ordered PbS0.5Se0.5 (#12); DFT-r2SCAN; volume per atom: 28.0 Å3/atom
RhPt (P4/mmm); r2SCAN+rVV10; volume per atom: 14.3 Å3/atom
orthorhombic BeSiN2 (#33), (001) plane strained biaxially by +0.8%; PET-OMat-S (machine-learned potential); volume per atom: 8.6 Å3/atom; vs expt.: unstrained BeSiN2 (Pna21): volume 8.36 Å³/atom (diffraction)
chalcopyrite MgSiP2 (I-42d); BLYP; volume per atom: 21.9 Å3/atom; vs expt.: volume 20.65 Å³/atom (diffraction)
Mo2RuCu (Fm-3m); r2SCAN+rVV10; volume per atom: 14.2 Å3/atom
NaLi2AcP2 (#164); DFT-r2SCAN; volume per atom: 20.3 Å3/atom
Ca4TaNbN6 (C2); DFT-PBEsol; volume per atom: 15.1 Å3/atom
SnGeBi2S5 (#160); r2SCAN+rVV10; volume per atom: 25.0 Å3/atom